ThMo6Se6S2 (space group R-3) by HSE06 hybrid DFT → calculated band gap 1.31 eV
PbAu₈In₇Se₁₆ (lead gold indium selenide) (space group No. 1) by HSEsol → mean atomic volume 28.3 Å3/atom
Pd₄Sb (palladium antimonide) (space group No. 12), (001) surface by r2SCAN meta-GGA → work function φ 4.85 eV
SrBiCuS₃ (strontium bismuth copper sulfide) (space group No. 63), (023) surface by r2SCAN meta-GGA → specific surface energy 0.45 J/m²
RbK3Te4 (space group Pmm2) by r2SCAN+rVV10 → density ρ 3.33 g/cm3, formation energy with respect to competing phases 64 meV atom⁻¹, cohesive energy of the solid 2.66 eV per atom
Fr₃SbTe₃ (space group No. 62) by r2SCAN+D4 → density ρ 5.28 g/cm3, formation energy with respect to competing phases 27 meV atom⁻¹
Sm₆MoO₁₂ (samarium molybdenum oxide) (space group No. 148) by r2SCAN+rVV10 (remark: 4f levels left out) → calculated band gap 2.48 eV
scandium monogermanide (space group No. 189) by r2SCAN meta-GGA → total magnetic moment per atom 0.00 μB/atom
Cs₂Mg₂O₁₂PtSb₂Ti (space group No. 3) by r2SCAN meta-GGA → E_f -2.06 eV per atom
Ce5Sn4 (space group P63/mcm) by r2SCAN meta-GGA → maximum local moment m_max 1.31 μB, magnetic polarization J 0.27 T, magnitude of the spin polarisation of the Fermi-level density of states 44 %, energy advantage of parallel spin alignment over the best alternative arrangement 9 meV per magnetic atom
HfSiO4 (space group I41/amd), interstitial Na by the study of a defect (r2SCAN, against HSE06's band edges) → defect formation energy (DFE) with E_F at the center of the band gap, under defect-favoring growth conditions 2.31 eV, mid-gap formation enthalpy ΔH_f of the Na interstitial (Δμ_Na = 0 relative to the element) 1.47 eV
intermetallic Ti₂ZnAl (space group No. 123) by DFT (PBEsol) → total magnetic moment per atom 0.00 μB/atom
La₂LiO₆Sb (space group No. 14) by r2SCAN meta-GGA → mean atomic volume 12.9 Å3/atom; vs experimental value: volume = 12.81 Å³/atom (diffraction)
intermetallic Mn₅Fe₂ (space group No. 15) by r2SCAN meta-GGA → rigidity modulus 40 GPa, elastic modulus 106 GPa
In2WO6 (space group P321), (10-11) surface by r2SCAN meta-GGA (remark: may be polar) → specific surface energy 1.49 J/m²
Ca3AgAlAs2Se2 (space group P2/m) by HSE06 hybrid DFT → E_f -1.39 eV per atom